crystal	symmetry	method	result	measured
calcium dihydrogen arsenate	P-1	r²SCAN	hole mass along an axis tilted 6° from [1−10] 7.7 m0; hole mass along an axis tilted 26° from [110] 16 m0; m* of holes at 8° from the c-axis 20 m0	-
BaCd2Ge2	I4/mmm	r²SCAN	average QTAIM charge of Ba 1.27 e; average QTAIM charge of Cd 0.08 e; average QTAIM charge of Ge -0.72 e	-
NaLiTl2Cl8	I-4	r2SCAN+rVV10	absolute value of the nuclear quadrupole coupling constant of lithium 0.074 MHz; highest Li NQR frequency 0.037 MHz	-
C24H38Cu4I6N4O4	P-1	r2SCAN+rVV10	bulk modulus B_0 13 GPa	-
CaRu2Ga3	Cmcm	r²SCAN	plasma energy 3.71 eV; RMS Fermi velocity 4.64 ×10⁵ m/s; resistivity–mean free path product (ρλ) 17.6 ×10⁻¹⁶ Ω m²; ω_p,min 2.71 eV; largest principal plasma frequency 4.13 eV; ρ × λ (best axis) 13.7 ×10⁻¹⁶ Ω m²	-
CaPdPb	P-62m	r²SCAN	stiffness matrix element C11 111 GPa; stiffness matrix element C12 47.7 GPa; stiffness matrix element C13 55.7 GPa; stiffness matrix element C33 65.0 GPa; stiffness matrix element C44 35.3 GPa	-
Tl2CaO2	R-3m	r2SCAN with spin–orbit coupling	valence-band spin splitting Δ_v 0.00 meV; coefficient α of the SOC-induced valence-band spin splitting 0.00 eV Å; spin-orbit-induced spin splitting in the conduction band 0.00 meV; CB spin-splitting coefficient α 0.00 eV Å	-
Ga2Se3	C2/m	r2SCAN+rVV10 shifted to the HSE06 gap	n_a(589 nm) 2.66; refractive index for 589 nm light polarised parallel to the b-axis 3.03; n(589 nm, E ⊥ ab) 3.10	Ga2Se3 (F-43m): refractive index 2.7 (Wemple-DiDomenico fit to the index from reflectance below the gap)
Sc5HfPd6	Immm	r²SCAN	unscreened free-electron (Drude) plasma energy 5.85 eV; minimum Drude plasma frequency over polarization directions 5.49 eV; lowest plasmon energy 11.03 eV; plasmonic quality factor −ε_1/ε_2 at 633 nm 0.87; total solar absorptance of an opaque surface 38 %; visible light transmittance of a 10 nm film 59 %	-
BaCaPCl	R3m	r2SCAN+rVV10	mean Bader basin volume V_Bader of Ba 28.4 Å3; mean Bader basin volume V_Bader of Ca 15.2 Å3; mean Bader basin volume V_Bader of P 40.1 Å3; mean Bader basin volume V_Bader of Cl 35.5 Å3	-
HfAuZn11	C2/m	r²SCAN	elastic shear modulus 57.5 GPa; Young modulus 148 GPa; lateral contraction ratio ν 0.28; mass density 9.39 g/cc; modulus of hydrostatic compression 113 GPa; universal anisotropic index 0.25	-
TiW3P4	Pm	r²SCAN	V_zz(Ti) 1.89 ×10²¹ V/m²; η_Q(Ti) 0.58; absolute value of the nuclear quadrupole coupling constant of titanium 11.3 MHz; highest Ti NQR frequency 2.34 MHz	-
Sc4Cu3Au	Pmmm	r²SCAN	width of the energy range where the principal components of Re ε differ in sign 0.00 eV; mean ε2 over 800–2500 nm (interband only, no Drude term) 21	-
Ac3Mg2TaO9	P-3m1	r²SCAN	number of electrons in occupied 2p states per O atom 5.0; O 2p-band center vs. VBM (occupied states) -2.18 eV	-
Y2CoZn3	Cm	r²SCAN	stiffness matrix element C46 1.9 GPa	-
C8H14N2O9	P21	r2SCAN+rVV10	effective mass of electrons 6.30 m0	-